{"compound": "hexagonal MoSSe", "space_group": "P-6m2", "system": "(0001) plane strained biaxially by +2%", "method": "DFT-LDA", "atomic volume [Å3/atom]": 18.6}
{"compound": "cubic NiSc", "space_group": "Pm-3m", "expt.": "volume = 15.94 Å³/atom (diffraction)", "method": "CHGNet 0.3.0 (machine-learned potential)", "atomic volume [Å3/atom]": 15.9}